Within DFT (r2SCAN), disodium sulfide (Na$_2$S) [Amm2] is found to have a cell volume per atom of 21 Å3/atom. As measured, Na2S (Fm-3m) has a volume of 23.39 Å³/atom (diffraction).